C₁₂H₁₀As₂Te₂ (No. 1) by r2SCAN+D3(BJ) -> hole mass (harmonic mean over directions) 0.854 m_e
GaS (R-3m), +2.4% uniaxial strain along [11-20], other dimensions held by r2SCAN+D3(BJ) -> hole mass (harmonic mean over directions) 0.460 m_e, energy relative to the unstrained cell 4.240 meV/atom, uniaxial stress, positive in tension 2.696 GPa
AuAgK₂S₂ (No. 12) by DFT (PBEsol) -> hole mass (harmonic mean over directions) 0.888 m_e, shear modulus (Hill average) 9.59 GPa, Young's modulus (Hill average) 24.45 GPa, Poisson's ratio (Hill average) 0.275, longitudinal speed of sound in a polycrystal 2.560 km/s
C₂₂H₁₂N₂O₂S (No. 2), 1.5 GPa by HSE06+D3(BJ) (remark: doubtful) -> hole mass (harmonic mean over directions) 5.291 m_e
Xe (P63/mmc), at 4 GPa by PBEsol+D3(BJ) -> hole mass (harmonic mean over directions) 0.780 m_e
ordered In₀.₅Ga₀.₂₅Al₀.₂₅N (No. 44), biaxially strained by +2% in the (001) plane by DFT (PBEsol) -> hole mass (harmonic mean over directions) 0.714 m_e, energy relative to the unstrained cell 4.708 meV/atom, mean in-plane stress, positive in tension 2.705 GPa
FeCaSrN₂ (No. 12), under uniaxial strain of -2.25% in the [100] direction by DFT (PBEsol) -> hole mass (harmonic mean over directions) 0.922 m_e, largest spin moment on one atom 2.083 μB, energy relative to the unstrained cell 1.151 meV/atom, uniaxial stress, positive in tension -0.816 GPa
cooperite (PtS), biaxially strained by -1.5% in the (001) plane by r2SCAN meta-GGA -> hole mass (harmonic mean over directions) 0.399 m_e, energy relative to the unstrained cell 4.638 meV/atom, mean in-plane stress, positive in tension -2.621 GPa
In₂CaTe₄ (No. 97), biaxially strained by -4.5% in the (001) plane by TASK -> hole mass (harmonic mean over directions) 0.446 m_e
RbSeO₂F (No. 11) by r2SCAN meta-GGA (remark: doubtful) -> hole mass (harmonic mean over directions) 3.953 m_e
Cs2BaCd2S4 (C2/m) by HSE06 hybrid DFT (remark: doubtful) -> hole mass (harmonic mean over directions) 1.196 m_e
GaZnF₅ (No. 71), +3% strain along [100], no Poisson relaxation by DFT (PBEsol) -> hole mass (harmonic mean over directions) 1.929 m_e, uniaxial stress, positive in tension 6.545 GPa
C₁₃H₁₁Br₂N₂Sb (No. 8), biaxially strained by +1% in the (001) plane by DFT-LDA (remark: doubtful: the cell may not be fully relaxed) -> hole mass (harmonic mean over directions) 6.753 m_e
ScLaMgO₄ (No. 39), cell parameters taken from MgLaLuO₄ by r2SCAN meta-GGA (remark: doubtful) -> hole mass (harmonic mean over directions) 2.427 m_e
AlLiO₂ (No. 194) by DFT (PBEsol) -> hole mass (harmonic mean over directions) 1.147 m_e
C₄Cl₃CoO₄Sn (No. 146) by r2SCAN+rVV10 (remark: doubtful) -> hole mass (harmonic mean over directions) 8.713 m_e
RbIBr₂ (No. 166), under uniaxial strain of -1.2% in the [0001] direction by DFT-LDA -> hole mass (harmonic mean over directions) 1.541 m_e, energy relative to the unstrained cell 0.179 meV/atom, uniaxial stress, positive in tension -0.101 GPa
Hf₃Sr₄O₁₀ (No. 139) by TASK -> hole mass (harmonic mean over directions) 1.428 m_e
ordered Cs₀.₅Rb₀.₅AuS₀.₅Se₀.₅ (No. 38) by DFT (PBEsol) -> hole mass (harmonic mean over directions) 0.320 m_e
SnO (Cmce), at 6 GPa by r2SCAN+D3(BJ) -> hole mass (harmonic mean over directions) 0.729 m_e
AlAsSSe₃ (No. 1) by r2SCAN meta-GGA (remark: doubtful) -> hole mass (harmonic mean over directions) 1.153 m_e
alpha-GaAgO₂, (0001)-plane biaxial strain: +2.25%, cell clamped out of plane by r2SCAN meta-GGA -> hole mass (harmonic mean over directions) 0.948 m_e, energy relative to the unstrained cell 12.36 meV/atom, mean in-plane stress, positive in tension 7.199 GPa
B5PAs2Sb2 (Imm2) by mBEEF -> hole mass (harmonic mean over directions) 0.241 m_e
delafossite AlCuO₂ (No. 166), under uniaxial strain of -2% in the [0001] direction by LAK (remark: doubtful) -> hole mass (harmonic mean over directions) 3.479 m_e; vs experimental value: unstrained AlCuO2 (delafossite 3R, R-3m): hole mass 0.9 m_e (single crystal, in the basal plane, 300 K, ARPES)
ordered Al₀.₅Ga₀.₅N (No. 164) by DFT (PBEsol) -> hole mass (harmonic mean over directions) 0.772 m_e, median energy of the optical transitions 7.782 eV
Ca₂AsI (No. 156) by r2SCAN meta-GGA (remark: doubtful) -> hole mass (harmonic mean over directions) 1.084 m_e
SnTiZrPb₃O₉ (No. 8), biaxially strained by -0.5% in the (010) plane by r2SCAN meta-GGA -> hole mass (harmonic mean over directions) 0.720 m_e, energy relative to the unstrained cell 0.532 meV/atom, mean in-plane stress, positive in tension -1.137 GPa
Ga5Al3Se5S3 (P3m1), at 1.5 GPa by TASK -> hole mass (harmonic mean over directions) 0.698 m_e
rocksalt ZnO (No. 225), under uniaxial strain of -1.5% in the [111] direction by r2SCAN meta-GGA (remark: doubtful) -> hole mass (harmonic mean over directions) 0.779 m_e; vs experimental value: unstrained ZnO (P63mc): hole mass 0.59 m_e (overall value)
okayamalite (Ca₂B₂SiO₇), +2% strain along [100], no Poisson relaxation by DFT (PBEsol) (remark: doubtful) -> hole mass (harmonic mean over directions) 6.209 m_e
GeSSe (No. 46) by rVV10 -> hole mass (harmonic mean over directions) 1.568 m_e
C₉H₉ClN₂O₂ (No. 2), biaxially strained by +0.8% in the (001) plane by r2SCAN+D3(BJ) -> hole mass (harmonic mean over directions) 2.726 m_e, energy relative to the unstrained cell 0.063 meV/atom, mean in-plane stress, positive in tension 0.157 GPa